the LuBa₂Cu₃O₆(101) surface in P4/mmm, No. 123 (3.6 Å slab) was studied in DFT-PBEsol, where its work function φ equals 3.99 eV. Within DFT (LDA), the HfTa₃(010) surface in Cmmm, No. 65 (4.7 Å slab) is found to have a work function φ of 4.72 eV. Measurements on C (single-layer graphene, P63/mmc) find a work function of 4.57 eV (monolayer). Within DFT (LDA), a sheet of C in R3̄m, No. 166 (number of layers: 4) (remark: doubtful) is found to have a work function φ of 4.65 eV. Within DFT-PBE, the (10-10) surface of Re2N in P63/mmc (9.8 Å film) is found to have a work function φ of 5.45 eV. the LaPd₂Sb₂(100) surface in P4/nmm, No. 129 (9.2 Å slab) was studied in DFT-PBE, where its work function φ equals 4.08 eV. A sheet of alpha-TiCl3 in R-3 (2 layers) was studied in optB86b-vdW, where its work function φ equals 5.36 eV. The (10-10) surface of MnCu in R-3m (5.6 Å film) was studied in DFT-PBEsol (remark: doubtful), where its work function φ equals 4.83 eV. Within DFT (LDA), the Al₂Cu(110) surface in Immm, No. 71 (6.8 Å slab) is found to have a work function φ of 4.33 eV. Within AM05, the (001) surface of CoPt in Pmma (13.7 Å film) is found to have a work function φ of 5.28 eV. Within DFT (LDA), a sheet of ZrSnS₂Se₂ in Pm, No. 6 (number of layers: 1) (remark: doubtful) is found to have a work function φ of 6.42 eV. Within DFT-PBE, the Au₃In(001) surface in Pmmn, No. 59 (10.3 Å slab) is found to have a work function φ of 4.52 eV. The (101) surface of Zr2Rh in I4/mcm (8.4 Å film) was studied in WC, where its work function φ equals 3.18 eV. Within DFT-PBEsol, the ZrMoTe₈(100) surface in P422, No. 89 (19.4 Å slab) is found to have a work function φ of 4.88 eV. Within DFT-PBEsol, a sheet of SnGeS2TeSe (remark: doubtful) is found to have a work function φ of 5.52 eV. Within DFT-PBE, the (001) surface of MnP-type ZrTe in Pnma (14.0 Å film) is found to have a work function φ of 3.75 eV. Within DFT-PBEsol, a (11-20) film of TlBiTe₂ (thickness of about 11 Å, with substitution of the outermost Bi by Sb) is found to have a work function φ of 4.39 eV.